First-principles data

When NaZnP in P6₃/mmc, #194 is calculated with LAK, the volume per atom is 20.3 Å3/atom. We ran r2SCAN+rVV10 on Cs2TiAs2 in Ibam and found that its volume per atom is 36.7 Å3/atom. We ran r2SCAN+rVV10 on CuBeF4 in P21/c and found that its volume per atom is 11.2 Å3/atom. We ran DFT (r2SCAN) on NaPd₃H₂ in Cmmm, #65 and found that its volume per atom is 12.1 Å3/atom. We ran r2SCAN+rVV10 on Na₂Sr₂N in P3̄m1, #164 and found that its volume per atom is 33.2 Å3/atom. We ran DFT (r2SCAN) on Cs₂LiNbO₄ in Cmc2₁, #36 and found that its volume per atom is 20.4 Å3/atom. When SrTa₂Cl₁₂ in I4̄2d, #122 (ISPIN = 1) is calculated with r2SCAN+rVV10, the volume per atom is 31.5 Å3/atom. When AlF₃ in I4₁32, #214 is calculated with r2SCAN+rVV10, the volume per atom is 15.3 Å3/atom. Experimentally, AlF3 (R-3c) has a volume of 10.90 Å³/atom (diffraction). We ran r2SCAN+rVV10 on Sr₃As₁₁P₃ in P2₁, #4 and found that its volume per atom is 25.3 Å3/atom. We ran DFT (r2SCAN) on Sr₄NiAg in Pmc2₁, #26 and found that its volume per atom is 38.1 Å3/atom. We ran r2SCAN+rVV10 on MgTi₂O₂(PO₄)₂ in P2₁/c, #14 and found that its volume per atom is 11.4 Å3/atom. When K6HgTeSe3 in P63mc is calculated with r2SCAN+rVV10, the volume per atom is 34.3 Å3/atom. We ran DFT (r2SCAN) on Na₂ZnCl₄ in I4̄2m, #121 and found that its volume per atom is 25.2 Å3/atom. We ran DFT (r2SCAN) on Na₃Au₃Bi₂ in P3̄m1, #164 and found that its volume per atom is 30.3 Å3/atom. When GaRhO₃ in R3̄, #148 is calculated with DFT (r2SCAN), the volume per atom is 10.2 Å3/atom. We ran DFT (r2SCAN) on ZrSe₂ in P3̄m1, #164 (ISPIN = 1) and found that its volume per atom is 25.7 Å3/atom. We ran DFT-PBE on NbMnRh₆ in Fm3̄m, #225 and found that its volume per atom is 14.3 Å3/atom. We ran DFT (r2SCAN) on TlAuO₃ in Pnma, #62 and found that its volume per atom is 14.7 Å3/atom. When Pd₂AgH₂ in I4/mmm, #139 is calculated with DFT (r2SCAN), the volume per atom is 10.4 Å3/atom. When Pt₂H in Cmm2, #35 is calculated with r2SCAN+rVV10, the volume per atom is 11.7 Å3/atom. We ran r2SCAN+D4 on Hf₂NbHS₆ in R3m, #160 and found that its volume per atom is 19.6 Å3/atom. We ran DFT (r2SCAN) on SrLaPt₂Sb₂ in Imm2, #44 and found that its volume per atom is 26.3 Å3/atom. When Ca2Ta2O7 in P21 is calculated with DFT (r2SCAN), the volume per atom is 12.8 Å3/atom. Experimentally, Ca2Ta2O7 (Fd-3m) has a volume of 12.67 Å³/atom (diffraction). We ran r2SCAN+rVV10 on NaGeP in R3m, #160 and found that its volume per atom is 21.4 Å3/atom. We ran r2SCAN+U on Li2UF5 in Cmmm and found that its volume per atom is 10.5 Å3/atom. We ran r2SCAN+rVV10 on Cd₃In in Pm3̄m, #221 and found that its volume per atom is 22.2 Å3/atom. We ran hybrid DFT (HSE06) on Ca₃GeS₄ in R3m, #160 and found that its volume per atom is 23.1 Å3/atom. We ran DFT (r2SCAN) on ScRh₄Ir in C2/m, #12 and found that its volume per atom is 14.5 Å3/atom. When CsYHgTe₃ in Cmcm, #63 is calculated with r2SCAN+rVV10, the volume per atom is 36.6 Å3/atom. When CaCuP in P6₃/mmc, #194 is calculated with r2SCAN+rVV10, the volume per atom is 18.1 Å3/atom. We ran r2SCAN+rVV10 on RbAs₄O₆Br in P6/mmm, #191 and found that its volume per atom is 18.0 Å3/atom. We ran DFT (r2SCAN) on NbAuB in Cmcm and found that its volume per atom is 13.4 Å3/atom.